Computed values

With PET-OMat-S (machine-learned potential), we obtain for hexagonal Sc-Ti-Ni compound ScTiNi (P6̄2m, hexagonal) a bulk modulus of 103 GPa. Calculations on monoclinic Zr-Ta-Ag compound ZrTaAg₈ (C2/m, monoclinic) with GGA-PBEsol yield a bulk modulus of 132 GPa. With SevenNet-0 (machine-learned potential), we obtain for orthorhombic CaVF₅ (calcium vanadium fluoride) (Immm, orthorhombic) (remark: not the ground state) a bulk modulus of 69 GPa. With PET-OMat-S (machine-learned potential), we obtain for tetragonal W₃Si₂ (tungsten silicide) (P4/mbm, tetragonal) a bulk modulus of 233 GPa. Calculations on triclinic Ba-In compound BaIn (P1̄, triclinic) with SevenNet-0 (machine-learned potential) yield a bulk modulus of 25 GPa. Calculations on monoclinic Y-Zn-Al compound Y₃Zn₄Al₂ (C2/m, monoclinic) with PET-OMat-S (machine-learned potential) yield a bulk modulus of 70 GPa. With PET-OMat-S (machine-learned potential), we obtain for NbRu4Al (F-43m) a bulk modulus of 231 GPa. Calculations on tetragonal ordered Sr₂Zn₀.₅Cd₀.₅Sn₂OS₆ (P4̄, tetragonal) with GGA-PBEsol yield a bulk modulus of 43 GPa. Calculations on rhombohedral Co-Ni compound Co₃Ni (R3̄m, rhombohedral) with MEAM (force field) yield a bulk modulus of 204 GPa. With EAM (force field), we obtain for Co2Cu (P-3m1) a bulk modulus of 151 GPa. Calculations on tetragonal Cu₂ZnGaTe₄ (copper zinc gallium telluride) (I4̄, tetragonal) with SevenNet-l3i5 (machine-learned potential) yield a bulk modulus of 45 GPa. Calculations on tetragonal ordered Mg₀.₄Cd₀.₂Zn₀.₄Se (I4̄m2, tetragonal) with GGA-PBEsol yield a bulk modulus of 55 GPa. With GGA-PBEsol, we obtain for rhombohedral SrZrO₃ (strontium zirconate) (R3̄, rhombohedral) a bulk modulus of 124 GPa. When SrZrO3 (Pnma) is measured, the bulk modulus is 157 GPa (powder, quoted from McKnight et al. and Knight and Bull). With GGA-PBEsol, we obtain for cubic Na (sodium) (Im3̄m, cubic) a bulk modulus of 8 GPa. In experiments on Na (Im-3m), the bulk modulus is 6.967 GPa (bcc, 298 K, annealed). With r2SCAN+rVV10, we obtain for rhombohedral CoCl₃ (cobalt(III) chloride) (R3̄, rhombohedral) a bulk modulus of 31 GPa. With r2SCAN+D3(BJ), we obtain for monoclinic AsFI₂ (Cm, monoclinic) a bulk modulus of 9 GPa. Calculations on ZrTiNi2Si2 (P-4m2) (on the lattice of ZrTiPt2Si2) with N12 yield a bulk modulus of 77 GPa. With r²SCAN, we obtain for hexagonal RbLiMoO₄ (rubidium lithium molybdate) (P6₃, hexagonal) (remark: doubtful: the cell is unstable against strain in DFT) a bulk modulus of 28 GPa. Calculations on Ir3Cu2 (R-3m) with PET-OMat-S (machine-learned potential) yield a bulk modulus of 243 GPa. With HSE, we obtain for tetragonal W-Ir-Ag compound WIr₄Ag₃ (I4/mmm, tetragonal) a bulk modulus of 219 GPa. Calculations on tetragonal Sc-Cu-Zn compound ScCu₂Zn (P4/mmm, tetragonal) with GGA-PBEsol yield a bulk modulus of 112 GPa. Calculations on hexagonal Sn₂ZnN (tin zinc nitride) (P6₃/mmc, hexagonal) with GGA-PBEsol yield a bulk modulus of 67 GPa. With GGA-PBEsol, we obtain for rhombohedral Mg-Pd-Pt compound Mg₄PdPt₂ (R3̄m, rhombohedral) a bulk modulus of 95 GPa. Calculations on Ca2SnSe4 (Cmmm) with GGA-PBEsol yield a bulk modulus of 37 GPa. With BEEF-vdW, we obtain for PdSe2 (Pa-3) a bulk modulus of 73 GPa. Calculations on tetragonal CoNi₂Ge (cobalt nickel germanide) (P4/mmm, tetragonal) with GGA-PBEsol yield a bulk modulus of 221 GPa. Calculations on MgTiO3 (R-3c) with SevenNet-l3i5 (machine-learned potential) yield a bulk modulus of 187 GPa. As measured, MgTiO3 (R-3) has a bulk modulus of 161 GPa (single crystal, high-pressure single-crystal X-ray diffraction). Calculations on tetragonal Cd-Ga compound CdGa₂ (I4/mmm, tetragonal) with r²SCAN yield a bulk modulus of 57 GPa. Calculations on rhombohedral FeRh₄Si₂ (iron rhodium silicide) (R3̄m, rhombohedral) with PET-OMat-S (machine-learned potential) yield a bulk modulus of 196 GPa. With GGA-PBEsol, we obtain for wurtzite indium arsenide (P6₃mc, hexagonal) a bulk modulus of 56 GPa. Measurements on InAs (zincblende, F-43m) find a bulk modulus of 60 GPa. Calculations on hexagonal Mg₃S₂Te (P6₃mc, hexagonal) with GGA-PBEsol yield a bulk modulus of 48 GPa. With SevenNet-0 (machine-learned potential), we obtain for cubic Cs₂RbAgF₆ (cesium rubidium silver fluoride) (Fm3̄m, cubic) (remark: doubtful: the cell is unstable against strain in DFT) a bulk modulus of 27 GPa.